First-principles data

We ran PBEsol on Ba2Au4ZnGaIn2 (C222) (+2% biaxial strain in the (001) plane, other dimensions held) and found that its theoretical band gap Eg is 0.0 eV.
When WSnS2Se2 (R3m) is calculated with rev-vdW-DF2, the theoretical band gap Eg is 0.0 eV.
When rhombohedral lanthanum aluminate (R-3c) is calculated with r2SCAN0, the theoretical band gap Eg is 6.4 eV. As measured, it has a band gap of 5.6 eV (single crystal, optical measurement).
When GaAlBSb3 (Imm2) is calculated with revM06, the theoretical band gap Eg is 1.9 eV.
We ran PBEsol on CsCN (Pmmn) and found that its theoretical band gap Eg is 4.8 eV.
When Ti3Au (Cmcm) (at the lattice parameters of Ti3Rh) is calculated with HSE06, the theoretical band gap Eg is 0.0 eV. When unstrained Ti3Au (A15, Pm-3n) is measured, the band gap is 0 eV (a metal, no gap).
When GaAl2N3 (P4/nmm) ((110) in-plane biaxial strain of -2.4%) is calculated with HSE06, the theoretical band gap Eg is 3.8 eV. Experimentally, GaAl2N3 (alloy, P63mc) has a band gap of 4.87 eV (film, optical transmittance and reflectance).
When NbTi2C2N (P3m1) is calculated with HSE12+SOC, the theoretical band gap Eg is 0.0 eV.
When 2H-tungsten diselenide (P63/mmc) ((0001) in-plane biaxial strain of +0.75%) is calculated with HSE06+D3(BJ), the theoretical band gap Eg is 1.5 eV. Measurements on unstrained WSe2 (P63/mmc) find a band gap of 1.25 eV (an indirect gap, at an unstated temperature).
We ran LDA (VWN) on BaAl5 (P6/mmm) and found that its theoretical band gap Eg is 0.0 eV.
When RbScF2BrCl (I4/mmm) is calculated with HSE06, the theoretical band gap Eg is 5.6 eV.
We ran LDA on KNaCa2I2Br4 (Amm2) and found that its theoretical band gap Eg is 3.1 eV.
We ran HSE03 on TiNb2C2 (R-3m) and found that its theoretical band gap Eg is 0.0 eV.
When Ta2V3Mn (R-3m) is calculated with HSEsol, the theoretical band gap Eg is 0.0 eV.
When CBrN (Pmmn) (under 6 GPa pressure) is calculated with DD-RSH-CAM, the theoretical band gap Eg is 6.9 eV.
We ran HSE06 on SnGe4Se4Te (R3m) (-0.75% biaxial strain in the (0001) plane) and found that its theoretical band gap Eg is 0.3 eV.
When SrZr2Pt2 (I4/mmm) is calculated with HSE06, the theoretical band gap Eg is 0.0 eV.
We ran HSE06+D3(BJ) on HfSnS4 (P3m1) and found that its theoretical band gap Eg is 2.0 eV.
We ran vdW-DF3-opt2 on TaAu3 (P4/mmm) and found that its theoretical band gap Eg is 0.0 eV.
When K4CdP2 (R-3m) is calculated with HSE06, the theoretical band gap Eg is 1.5 eV.
We ran HSE06 on InGaB3As5 (Cm) and found that its theoretical band gap Eg is 0.8 eV.
We ran HSE06 on LaPdZn2Al (Imm2) and found that its theoretical band gap Eg is 0.0 eV.
We ran rev-vdW-DF2 on beryllium sulfide (P-3m1) and found that its theoretical band gap Eg is 3.5 eV. As measured, BeS (F-43m) has a band gap of 5.5 eV.
We ran B3LYP on Al5P2As2Sb (Imm2) and found that its theoretical band gap Eg is 2.3 eV.
We ran r²SCAN on Hf4CoAl (I422) and found that its theoretical band gap Eg is 0.0 eV.
When Ba3Se2Te (P-3m1) is calculated with SOGGA, the theoretical band gap Eg is 1.5 eV.
When tantalum phosphide (I41md) (under uniaxial strain of -1.6% in the [110] direction) is calculated with revTPSS, the theoretical band gap Eg is 0.0 eV. Measurements on unstrained TaP (I41md) find a band gap of 0 eV (metallic, no gap).
We ran revPBE0 on Sc2GeTe4 (C2/m) and found that its theoretical band gap Eg is 1.2 eV.
We ran HSE06 on LaNiBi (F-43m) and found that its theoretical band gap Eg is 0.6 eV.
We ran DD-RSH-CAM on ilmenite-type lithium niobate (R-3) ((0001) in-plane biaxial strain of -0.5%) and found that its theoretical band gap Eg is 6.9 eV. In the lab, unstrained LiNbO3 (R3c) shows an optical gap of 3.8 eV (single crystal, onset of fundamental absorption, approximate).
When NiAs-type magnesium selenide ((0001) in-plane biaxial strain of +3%) is calculated with HSE06, the theoretical band gap Eg is 2.8 eV. Experimentally, unstrained MgSe (zinc blende, F-43m) has a band gap of 4.05 eV (300 K).
We ran MS-PBEl on lithium nitride (Pm-3m) (under uniaxial strain of +1.5% in the [001] direction) and found that its theoretical band gap Eg is 1.0 eV. Experiment gives unstrained Li3N (P6/mmm) a band gap of 2.2 eV (300 K).